Calculations on chalcostibite CuS2Sb (Pnma, #62) (-1.6% [010] uniaxial strain) with r2SCAN (remark: without LO-TO splitting) yield a highest-frequency Γ mode without LO–TO splitting of 345 1/cm. Measurements on CuS2Sb (chalcostibite, Pnma) find a highest zone-centre phonon of 335 cm⁻¹ (film, Raman).
With PET-OMat-S (machine-learned potential), we obtain for ordered ZnSe0.25Te0.75 (Cmmm, #65) (remark: without LO-TO splitting) a highest-frequency Γ mode without LO–TO splitting of 150 1/cm.